Simulation summary

Experimentally, CS14 (R-3m) at ambient pressure has a volume of 25.30 Å³/atom (diffraction). We ran DFT (LDA) on CS$_{14}$ in R$\bar{3}$m, no. 166 (at a pressure of 1.5 GPa) and found that its volume per atom is 21.0 Å³ per atom.
We ran PET-OMAD-S+D3(BJ) (machine-learned potential) on Ga$_{5}$Al$_{3}$TeSe$_{7}$ in P3m1, no. 156 (at a pressure of 6 GPa) and found that its volume per atom is 21.1 Å³ per atom.
We ran rVV10 on Ge$_{2}$H$_{12}$B$_{2}$N$_{2}$ in P2$_{1}$/c, no. 14 (at a pressure of 3 GPa) and found that its volume per atom is 8.2 Å³ per atom.
When Cr$_{3}$MnSe$_{8}$ in R$\bar{3}$m, no. 166 is calculated with r²SCAN+rVV10, the volume per atom is 21.0 Å³ per atom.